| Crystal | Space group | Theory | Remark | Result | experiment |
|---|---|---|---|---|---|
| LiSrAl3N4 | P-1 | DFT-PBE | - | volume 11.7 Å³ per atom | - |
| platinum manganese | P4/mmm | AM05 | - | spin moment of Mn 3.50 μB | ordered moment = 4.3 μB (tetragonal, for Mn, 290 K) |
| dicalcium ferrite | Pnma | r2SCAN0 | - | elastic constant C33 247 GPa; elastic constant C44 76.9 GPa; elastic constant C66 72.8 GPa | - |
| EuMnO3 | Pnma | AM05 | - | elastic constant C33 263 GPa; elastic constant C44 89.2 GPa; elastic constant C66 93.6 GPa | - |
| BaCuTeF | P4/nmm | revPBE | - | formation energy -1.88 eV per atom | - |
| Ni3Sn-type lanthanum trialuminide | P6₃/mmc | rev-vdW-DF2 | - | formation energy -0.47 eV per atom | formation enthalpy = -176 kJ/mol, or -0.456 eV/atom (powder, direct calorimetry) |
| rock-salt LiBr | Fm-3m | revPBE | of the electrons alone, at long wavelengths | refractive index 1.81; birefringence 0.000 | refractive index = 1.778 (cubic, single crystal, at 1000 nm, 298 K) |
| Cr2N | P-31m | vdW-DF2 | in its own antiferromagnetic order | magnetic moment 0.00 μB per atom | - |